Calculated properties

crystal & symmetry & case & functional & volume [Å³/atom] & experimental value \\
\hline
δ-WN & P-6m2 & +1% uniaxial strain along [1-100] & r2SCAN & 10.3 & unstrained WN (P-6m2): volume 10.23 Å³/atom (diffraction) \\
cubic perovskite SrNbO3 & Pm-3m & -0.75% biaxial strain in the (110) plane & SevenNet-l3i5 (machine-learned potential) & 13.6 & unstrained SrNbO3 (Pnma): volume 13.07 Å³/atom (diffraction) \\
In$_{2}$AlScO$_{6}$ & R3 & uniaxial strain ε = -4.5% along [0001] & PET-OMAD-S (machine-learned potential) & 11.0 & - \\
Al$_{3}$Cu & P-3m1 & - & PBEsol & 14.8 & - \\
Ga$_{3}$InZn$_{2}$O$_{8}$ & R-3m & - & MACE-MPA-0 (machine-learned potential) & 11.4 & - \\
Cd$_{4}$SeTe$_{3}$ & Pmm2 & - & LDA & 32.0 & - \\
V$_{2}$Ti$_{3}$Si$_{3}$ & P6$_{3}$/mcm & -3% (10-10) biaxial strain & PET-OMAD-S (machine-learned potential) & 13.5 & - \\
GaSb2P3 & I-4m2 & - & PBEsol & 25.1 & - \\
TiSiO4 & R3m & - & PBE & 20.8 & - \\
MgCuO2 & P-6m2 & - & PBEsol & 10.8 & - \\
Mg$_{3}$CTe & Pm-3m & +0.8% (001) biaxial strain & PBEsol & 17.9 & - \\
Ni$_{2}$PtCo$_{2}$Fe$_{5}$ & P4mm & - & PBEsol & 11.5 & - \\